1. Mg4GeSiO8 (space group P3m1), Sn substituting for Mg (site 2 of 2), 1 in 8: PBE substitution energy 3.83 eV
2. Si4GeC3 (space group P-43m, #215): PBE volume 12.9 Å³/atom
3. IrCoSi2 (space group P21), (100) surface, 4.6 Å film: PBEsol electron affinity 4.73 eV
4. Fe2Co5, (100) slab, ~8 Å thick ({310} of the parent cubic lattice): r2SCAN density of states within about 0.2 eV of the Fermi level 0.733 states/eV per atom, spin polarisation near the Fermi level -72.19 %, largest spin moment on one atom 3.157 μB
5. GaAlSb2 (space group R3m), neutral Al-on-Ga antisite, 28-atom cell, from the pure elements: PBE formation energy -0.03 eV
6. BN (space group P-6m2, #187), free-standing 2D crystal, 4-layer-thick film: LDA cleavage energy 0.16 J/m2
7. ScNi2 (space group Fd-3m, #227), titanium dopant on a scandium site, 1 out of 8: PBEsol density of states within about 0.4 eV of the Fermi level 0.852 states/eV per atom
8. R8 Ge, neutral vacancy (site 1 of 2), 32-atom cell, chemical potentials of the pure elements: SCAN (remark: doubtful: it includes the strain energy of another functional's geometry) formation energy 1.85 eV
9. ordered Si0.5Ge0.25Sn0.25 (space group P3m1, #156), neutral silicon antisite on the tin site, supercell size: 36 atoms: RPBE density of states within about 0.4 eV of the Fermi level 0.072 states/eV per atom
10. SrZn2Ag (space group P4/mmm, #123): PBE+D3 density of states within about 0.2 eV of the Fermi level 0.530 states/eV per atom, mean Fermi velocity 5.204 10⁵ m/s
11. ilmenite CdTiO3 (10-11) surface (space group R-3, #148), 4.3 Å thick: PBEsol mean distance to the nearest neighbour 1.872 Å, distance between the film's outermost nuclei 3.458 Å, shortest distance between two atoms 1.766 Å
12. 3R-WS2 (space group R3m, #160), free-standing 2D crystal, 1 ML: PBE+D3(BJ) cleavage energy 0.55 J/m2
13. monoclinic H2CdO2, magnesium dopant on a cadmium site, 1 out of 6: HSE06@PBE computed widest gap near the Fermi level 3.556 eV, computed gap between filled and empty levels 3.556 eV; vs measured: H2CdO2 (P-3m1): band gap = 4.45 eV (nanostructure, 40 nm, optical absorption)
14. TiCrN2 (1 1 0) surface (space group P4/mmm, #123), 8.3 Å thick: PBE work function 3.21 eV
15. TiNbSi4 (1 0 0) surface (space group Pmma, #51), 3.6 Å thick: PBEsol density of states within about 0.2 eV of the Fermi level 0.712 states/eV per atom
16. ordered Cd0.5Zn0.5Te (11-20) surface (space group P3m1, #156), 4.5 Å thick: PBE+D3(BJ) (remark: doubtful: it includes the strain energy of another functional's geometry) surface energy 0.32 J/m2
17. Nb2C (1 0 0) surface (space group Pnma, #62), 16.3 Å thick: optB88-vdW work function 3.46 eV
18. Ga4In4As3PSb4 (space group P3m1, #156): B3LYP (remark: doubtful: it includes the strain energy of another functional's geometry) energy of mixing from GaInAsSb and GaInPSb in the P3m1 structure 1.803 meV/atom
19. ordered Hf0.75Ti0.25O2 (space group C222, #21), neutral hafnium vacancy (site 2 of 2), supercell size: 36 atoms: PBE computed widest gap near the Fermi level 2.432 eV, computed gap between filled and empty levels 0.000 eV
20. ordered In0.6Al0.4P (11-20) surface (space group R3m, #160), 6.1 Å thick: PET-MAD-S 1.6 (machine-learned potential) surface energy 0.84 J/m2
21. ordered AlSb0.75As0.25 (space group P-43m, #215): PBE mean electron effective mass 0.17 m_e
22. Ta2O5 (1 1 0) surface (space group Cmmm, #65), 7.4 Å thick: optB88-vdW computed band gap 2.81 eV; vs measured: bulk Ta2O5 (phase not stated): band gap = 3.9 eV
23. TiTaC, (11-20) film, about 9 Å thick, with Al for the outermost Ta: r2SCAN density of states within about 0.2 eV of the Fermi level 0.478 states/eV per atom
24. awaruite (Ni3Fe), (1 1 1) facet, 8.2 Å thick: BLYP (remark: doubtful: it includes the strain energy of another functional's geometry) surface energy 1.69 J/m2